Calculated properties

[HISS] hexagonal AlCuNiTi [P63mc]: density of states N(E) averaged over approximately E_F ± 0.2 eV = 0.427 states/eV per atom
[r2SCAN+D3(BJ)] trigonal VMoS2Se2 [P3m1], at 1 gigapascals: density of states N(E) averaged over approximately E_F ± 0.2 eV = 0.144 states/eV per atom, spin polarization P close to the Fermi level = -64.22 %, maximum atom-resolved spin moment = 0.972 Bohr magnetons
[HISS] TiMo7 [P4/mmm], -1% biaxial strain in the (001) plane (remark: doubtful: the k-mesh, or the interpolation on it, may be too coarse): density of states N(E) averaged over approximately E_F ± 0.2 eV = 0.380 states/eV per atom
[AM05+SOC] hexagonal HfSe [P63/mmc]: density of states N(E) averaged over approximately E_F ± 0.2 eV = 0.265 states/eV per atom
[r2SCAN+rVV10] Pb2NbO4 [I4/mmm]: density of states N(E) averaged over approximately E_F ± 0.2 eV = 0.396 states/eV per atom
[WC] TiNbAl6 [P4/mmm]: density of states N(E) averaged over approximately E_F ± 0.2 eV = 0.295 states/eV per atom
[OFR2] monoclinic ordered Au2Sn0.5Si0.5Bi2 [Pm], -0.75% (001) biaxial strain: density of states N(E) averaged over approximately E_F ± 0.2 eV = 0.466 states/eV per atom
[TPSS] B19 TiAu [Pmma], -2% biaxial strain in the (100) plane: density of states N(E) averaged over approximately E_F ± 0.2 eV = 0.863 states/eV per atom, mean Fermi velocity ⟨v_F⟩ = 3.169 10⁵ m/s, spin polarization P close to the Fermi level = 18.97 %, maximum atom-resolved spin moment = 0.726 Bohr magnetons; vs observed: unstrained TiAu (orthorhombic Pmma): ordered moment = 0.15 μB (for Ti, neutron diffraction)
[r2SCAN] trigonal AlGa2P2As [P-3m1]: density of states N(E) averaged over approximately E_F ± 0.2 eV = 0.390 states/eV per atom, directionally averaged bare plasma frequency = 5.983 eV, Drude plasma frequency for light polarized in the basal plane = 6.039 eV, Drude plasma energy ħω_p along the c axis = 5.871 eV, direction-averaged ρλ = 12.02 10⁻¹⁶ Ω m², ρλ figure of merit for basal-plane transport = 11.78 10⁻¹⁶ Ω m²
[mTASK] BaLaAu2Sn2 [P-3m1]: density of states N(E) averaged over approximately E_F ± 0.2 eV = 0.570 states/eV per atom
[PBEsol] cubic MoTa3 [Fm-3m]: density of states N(E) averaged over approximately E_F ± 0.2 eV = 1.039 states/eV per atom, mean Fermi velocity ⟨v_F⟩ = 6.200 10⁵ m/s, directionally averaged bare plasma frequency = 8.535 eV, direction-averaged ρλ = 4.857 10⁻¹⁶ Ω m²
[r2SCAN] tetragonal ZnRu6Si [P4/mmm]: density of states N(E) averaged over approximately E_F ± 0.2 eV = 1.027 states/eV per atom